crystal  space group  case  method  remark  result  measured
orthorhombic CsNa₂BO₃  Pmmn  (100) surface, film thickness 11.7 Å  PBE+D3(BJ)  doubtful: it includes the strain energy of another functional's geometry  surface energy 0.78 J/m2  -
BN  P-6m2  sheet, 3 layers  HSE06@PBE  -  electron affinity 0.89 eV  BN (cubic, F-43m): electron affinity = -0.3 eV
hexagonal TaMoSe₄  P6̄m2  vanadium atom occupying a Mo lattice site, 1-in-4 doping, with -0.75% equibiaxial strain parallel to (0001)  PET-OMAD-S (machine-learned potential)  doubtful: it includes the strain energy of another functional's geometry  substitution energy -0.19 eV  -
2H-SnS2  P-3m1  sheet, 4 layers  MACE-MPA-0+D3(BJ) (machine-learned potential)  -  cleavage energy 0.35 J/m2  -
trigonal InGaBi₂  P3m1  (112̄0) surface, film thickness 7.0 Å  DFT (PBE)  -  ionization potential 4.45 eV  -
baddeleyite (ZrO₂)  -  (001) surface, film thickness 7.8 Å  HSE06@PBE  -  calculated band gap 5.81 eV  bulk ZrO2 (P21/c): band gap = 5.5 eV
orthorhombic Mg₃Zn₂O₅  Immm  point defect In_{Zn}, 1 out of 10  DFT (PBE)  -  lattice constant a 3.061 Å; lattice constant b 4.306 Å; lattice constant c 15.31 Å; mean distance from the doped site to its 6 nearest neighbours 2.215 Å; change in volume per atom 2.548 %  -
rhombohedral CsICl₂  R3̄m  (112̄0) surface, film thickness 12.0 Å  DFT-LDA  -  surface energy 0.14 J/m2  -